Simulation summary

When the hafnium tantalum beryllium germanide Hf<sub>3</sub>TaBe<sub>4</sub>Ge<sub>4</sub> (space group P-3m1) is calculated with r2SCAN meta-GGA, the density ρ is 10.09 g/cm^3, the energy above the convex hull of competing phases is 68 meV/atom, the cohesive energy is 5.26 eV atom⁻¹ and the total DOS at the Fermi energy is 0.23 per eV per atom.
When CuPd3O4 (space group Pnnm) is calculated with r2SCAN+rVV10, the thermal-conductivity-weighted median phonon mean free path at 300 K from r2SCAN BTE calculations is 168.0 nm and the r2SCAN BTE 4ph share of heat-carrying phonon scattering at T = 300 K is 9.4 %.
When chalcopyrite-type ZGP is calculated with r2SCAN meta-GGA, the bulk modulus B<sub>0</sub> is 84 GPa. In experiments on it, the bulk modulus is 79 GPa (energy-dispersive x-ray diffraction in a diamond anvil cell).
We ran r2SCAN+rVV10 on the (11-1) surface of potassium thallium gallium telluride KTlGa<sub>2</sub>Te<sub>3</sub> (space group P2/m) and found that its surface energy γ is 0.36 J/m².
When the Ru-Pt-In compound RuPtIn<sub>2</sub> (space group Fm-3m) is calculated with r2SCAN+rVV10, the enthalpy of formation is -0.26 eV atom⁻¹.
When the vanadium gallium arsenide V<sub>6</sub>GaAs (space group F4<sub>1</sub>32) is calculated with r2SCAN+rVV10, the mean atomic volume is 13.2 Å^3/atom.
When the (10-17) surface of Ba-Pt compound BaPt<sub>3</sub> (space group R-3m) is calculated with r2SCAN meta-GGA, the surface energy γ is 1.06 J/m².
When the (130) Cu<sub>3</sub>TeSe<sub>2</sub> surface (space group Imm2) is calculated with r2SCAN meta-GGA, the surface energy γ is 0.33 J/m².
When the nickel vanadium oxide NiV<sub>3</sub>O<sub>8</sub> (space group P1) is calculated with r2SCAN+U (remark: the magnetic order is undecided), the highest magnetic moment on any atom is 1.66 μB, the μ_0M_s is 0.26 T and the ferromagnetic stabilization energy relative to the lowest competing magnetic order is 0.0 meV per magnetic atom.
When the Ru-Os compound RuOs (space group Pmma) is calculated with phonons alone in r2SCAN, at 300 K, the r2SCAN electron mean free path at 300 K is 9.5 nm.
We ran r2SCAN meta-GGA on L10 CoNi and found that its highest magnetic moment on any atom is 2.00 μB, its μ_0M_s is 1.41 T, its abs((N_↑ − N_↓)/(N_↑ + N_↓)) at E<sub>F</sub> is 57 % and its ferromagnetic stabilization energy relative to the lowest competing magnetic order is 121 meV per magnetic atom. In the lab, Co0.5Ni0.5 (alloy, Fm-3m) shows a saturation moment per atom of 1.14 μB. In the lab, CoNi (Fm-3m) shows an ordered moment of 1.8 μB (for Co, neutron diffraction).
We ran Boltzmann equation in the hybrid HSE06 on SrPtO3 (space group Cmcm) (temperature: 300) and found that its direction-averaged lattice thermal conductivity κ<sub>lat</sub> at 300 K from the HSE06 phonon BTE is 28.56 W/(m K), its smallest eigenvalue of the HSE06 κ<sub>l</sub> tensor at 300 K is 12.79 W/(m K), its ratio of the largest to the smallest principal lattice thermal conductivity at 300 K calculated with the HSE06 hybrid functional is 3.9, its HSE06 average phonon linewidth-to-frequency ratio at 300 K is 0.7 % and its off-diagonal fraction κ<sub>OD</sub>/κ<sub>L</sub> at 300 K from phonon Boltzmann transport at the HSE06 level is 0.55 %.
We ran r2SCAN+U+rVV10 on SnMoO2F6 (space group Amm2) and found that its mean atomic volume is 12.5 Å^3/atom.
We ran r2SCAN meta-GGA on the radium indium selenide RaIn<sub>4</sub>Se<sub>7</sub> (space group Pc) (temperature: 300) and found that its largest principal value of the r2SCAN BTE lattice thermal conductivity tensor at 300 K is 0.32 W/(m K), its Tr(κ<sub>L</sub>)/3 of the isotopically pure material at 300 K (BTE, r2SCAN functional) is 0.27 W/(m K), its r2SCAN BTE 4ph share of heat-carrying phonon scattering at T = 300 K is 20.8 %, its thermal-conductivity-weighted median phonon mean free path at 300 K from r2SCAN BTE calculations is 2.5 nm, its phononic thermal conductivity κ<sub>ph</sub> parallel to the crystallographic a axis at 300 K from the BTE at the r2SCAN level is 0.32 W/(m K) and its κ<sub>L</sub> along b at 300 K (r2SCAN, phonon BTE) is 0.22 W/(m K).
We ran r2SCAN meta-GGA on calcium iridate (CaIrO<sub>3</sub>) (space group Cmcm) and found that its bulk modulus B<sub>0</sub> is 180 GPa. Experiment gives it a bulk modulus of 180.2 GPa (powder, in situ x-ray diffraction under pressure).
When Mo9Si7 (space group I-42m) is calculated with r2SCAN meta-GGA, the magnetization M is 0.00 μ_B/atom.